Computed values

formula, space group, system, experimental value, theory, result
alpha-KHF2, I4/mcm, -, -, PBE+D3(BJ), calculated largest gap near E_F 7.274 eV; calculated ε(lowest unoccupied) − ε(highest occupied) 7.274 eV
tetragonal Ca2ZnP2, I4/mmm, -, -, DFT (PBEsol), calculated largest gap near E_F 0.236 eV; calculated ε(lowest unoccupied) − ε(highest occupied) 0.236 eV
Mg6CdZnO8, P2/m, "neutral Mg vacancy (site 4 of 4), 32-atom cell", -, HSE06+D3(BJ), calculated largest gap near E_F 3.728 eV; calculated ε(lowest unoccupied) − ε(highest occupied) 0.000 eV; net spin magnetic moment per cell 2 μ_B; highest spin magnetic moment among all atomic sites 0.268 μ_B
rhombohedral sodium bismuth sulfide (NaBiS2), R-3m, -, "NaBiS2 (alloy, Fm-3m): band gap 1.4 eV (nanostructure, optical absorption)", DFT-LDA, calculated largest gap near E_F 1.198 eV; calculated ε(lowest unoccupied) − ε(highest occupied) 1.198 eV